DFT results

Task: estimate the WC result for a neutral As-on-In antisite in a sheet of AsClInLu (cell size N_atoms = 36) (remark: doubtful).
Answer: ionization energy 3.90 eV

Q: What does PBE give for a (110)-oriented Ta surface in Im-3m, no. 229 (film thickness 4.7 Å)?
A: The mean nearest-neighbour (NN) spacing is 2.716 Å, the slab thickness between the outermost nuclei is 2.150 Å and the shortest interatomic contact is 2.716 Å.

Q: What does PBEsol give for the (111) surface of Cu2O in Pn-3m (9.8 Å film)?
A: The ionization energy is 4.89 eV.
Experimentally, it has an ionisation energy of 5.54 eV (cuprite, simple cubic, (111) face, 300 K, photoemission with 6 eV laser light).

Task: estimate the PBE result for substitutional C on the N site in ClNSr2 in R-3m, no. 166 (+1% (0001) epitaxial strain, dopant fraction 1/7).
Answer: computed largest E_g near the Fermi energy 0.836 eV and computed electronic gap between occupied and empty levels 0.301 eV

Task: estimate the PBE result for substitutional Si on the Sb site in BiLa4Sb in I4mm, no. 107 (on 1 of 5 sublattice sites).
Answer: unit-cell edge length a 4.678 Å, lattice parameter c 18.31 Å, mean dopant–neighbour distance over the 9 closest atoms 3.277 Å and relative change in volume per atom -0.887 %

Q: What does PBEsol give for a (110)-oriented RuTi surface in Pm-3m, no. 221 (film thickness 6.4 Å)?
A: The average DOS within approximately ±0.2 eV of the Fermi level is 0.715 states/eV per atom.

Task: estimate the PBEsol result for AlGaInO6Sc in R3, no. 146.
Answer: static dielectric constant ε_0 14.9

Task: estimate the PBEsol result for the (101) surface of tetragonal Fe2B in I4/mcm (6.4 Å film).
Answer: workfunction 4.43 eV
As measured, Fe2B (I4/mcm) has a work function of 3.3 eV.

Task: estimate the r2SCAN result for a (110)-oriented AsMoP surface in Cmc21, no. 36 (film thickness 12.4 Å) (remark: doubtful: it includes the strain energy of another functional's geometry).
Answer: surface energy σ 1.76 J/m²

Q: What does vdW-DF-cx give for the (001) surface of PdNi5 in P2/m (12.2 Å film)?
A: The magnetization M is 0.63 μ_B/atom.

Q: What does r2SCAN give for AsO8PSb2 in Pm, no. 6?
A: The hole effective mass (harmonic mean over directions) is 0.768 m_e.

Q: What does PBE give for a (001)-oriented Al6Co surface in C2/m, no. 12 (film thickness 12.7 Å)?
A: The average DOS within approximately ±0.2 eV of the Fermi level is 0.444 states/eV per atom.

Task: estimate the PBE result for neutral F at an interstitial site in Ge2Sn in P3m1, no. 156 (cell size N_atoms = 24).
Answer: average DOS within approximately ±0.4 eV of the Fermi level 0.146 states/eV per atom

Q: What does PET-MAD-S 1.6 (machine-learned potential) give for ordered In0.5Al0.5P in Cm, no. 8?
A: The G_Hill is 37.71 GPa, the Hill Young's modulus E_H is 96.20 GPa, the ν_H is 0.276, the empirically predicted hardness H_V is 5.694 GPa, the polycrystalline longitudinal elastic wave velocity v_l is 5.746 km/s and the speed of sound (shear waves, polycrystal) is 3.198 km/s.

Task: estimate the PBE result for substitutional Fe on the Zn site in wurtzite SZn (with 5.56% iron).
Answer: total spin magnetic moment of the cell 4 Bohr magnetons and maximum atom-resolved spin moment 3.265 Bohr magnetons

Task: estimate the HSE06 result for a 2D slab of GeTe.
Answer: electron affinity (EA) 3.28 eV